BaAg2SiSe2S2 (space group C2) by r²SCAN and r²SCAN+rVV10 -> refractive index n for polarisation along θ = 63° from z, φ = 0° from x 2.368, refractive index n for polarisation along θ = 27° from z, φ = 180° from x 2.514, nb 2.570
CdS (space group P63mc, no. 186) by r²SCAN and r²SCAN+rVV10 -> refractive index for light polarized perpendicular to the c axis 2.335, refractive index for light polarized along the c axis 2.338 [measured: CdS (greenockite, P63mc): refractive index 2.529 (at 589 nm, along c); CdS (phase not stated): refractive index 2.46 (in the basal plane, hexagonal 6mm)]
LaY2ScSe6 (space group R3, no. 146) by r²SCAN and r²SCAN+rVV10 -> refractive index for light polarized perpendicular to the c axis 2.608, refractive index for light polarized along the c axis 2.603
CsHgBr3 (space group P3121, no. 152) by r²SCAN and r²SCAN+rVV10 -> refractive index for light polarized perpendicular to the c axis 1.983, refractive index for light polarized along the c axis 2.030
thiogallate-type CdAl2Se4 by r2SCAN meta-GGA -> refractive index for light polarized perpendicular to the c axis 2.375, refractive index for light polarized along the c axis 2.353
CaAg2SiTe4 (space group I-42m, no. 121) by r2SCAN meta-GGA -> refractive index for light polarized perpendicular to the c axis 2.731, refractive index for light polarized along the c axis 2.736
rhombohedral WS2 by r²SCAN and r²SCAN+rVV10 -> refractive index for light polarized perpendicular to the c axis 3.652, refractive index for light polarized along the c axis 2.342 [measured: WS2 (P63/mmc): refractive index 3.75 (at 1550 nm, in the basal plane, spectroscopic ellipsometry); WS2 (layered, uniaxial, P63/mmc): refractive index 2.44 (at 1550 nm, along c, spectroscopic ellipsometry)]
C6H4Cu2N2S2 (space group Ama2, no. 40) by r²SCAN and r²SCAN+rVV10 -> n (E ∥ a) 1.887, nb 1.932, refractive index for light polarized along the c axis 2.440
ordered AlSb0.5As0.5 (space group I-42d, no. 122) by r²SCAN and r²SCAN+rVV10 -> refractive index for light polarized perpendicular to the c axis 3.060, refractive index for light polarized along the c axis 3.060
Zn3TeO6 (space group R3) by r2SCAN meta-GGA -> refractive index for light polarized perpendicular to the c axis 2.070, refractive index for light polarized along the c axis 2.037
ordered Mg0.5Zn0.5Se (space group I-42d, no. 122) by r2SCAN meta-GGA -> refractive index for light polarized perpendicular to the c axis 2.270, refractive index for light polarized along the c axis 2.286
8H-ZnS by r2SCAN meta-GGA -> refractive index for light polarized perpendicular to the c axis 2.327, refractive index for light polarized along the c axis 2.332 [measured: ZnS (phase not stated): refractive index 2.378 (at 589 nm, along c); ZnS (wurtzite, P63mc): refractive index 2.36 (at 589 nm, in the basal plane)]